DFT results

With revPBE+D3, we obtain for GeS3Sn [P2_1/c] a theoretical energy gap of 1.24 eV. Experiment gives GeS3Sn (P21/c) a band gap of 2.23 eV.
With LC-ωPBE, we obtain for P2Se5 [P2_1/c] (lattice parameters and atomic positions from r2SCAN+rVV10) a theoretical energy gap of 6.86 eV.
Calculations on baddeleyite-type HfO2 with vdW-DF-cx yield a theoretical energy gap of 4.03 eV. Experimentally, it has a band gap of 5.9 eV.
Calculations on RuIn3 [P42/mnm] (on the r2SCAN structure) with LAK yield a theoretical energy gap of 0.56 eV.
With PBE0, we obtain for brownmillerite-type Ca2Fe2O5 a theoretical energy gap of 4.05 eV.
With CAM-B3LYP, we obtain for Cu3N [Pm-3m] (on the r2SCAN structure) a theoretical energy gap of 3.40 eV. In the lab, Cu3N (Pm-3m) shows an optical gap of 1.92 eV (anti-ReO3, UV-vis absorption).
Calculations on rock-salt TmTe [Fm-3m] (4f electrons in the valence, on the r2SCAN+U structure) with CAM-B3LYP yield a theoretical energy gap of 3.54 eV. When it is measured, the band gap is 0.3 eV (approximate value).
With G0W0 from r²SCAN, we obtain for AgI2O8V [Pccn] (structure from r2SCAN relaxation) a theoretical energy gap of 3.08 eV.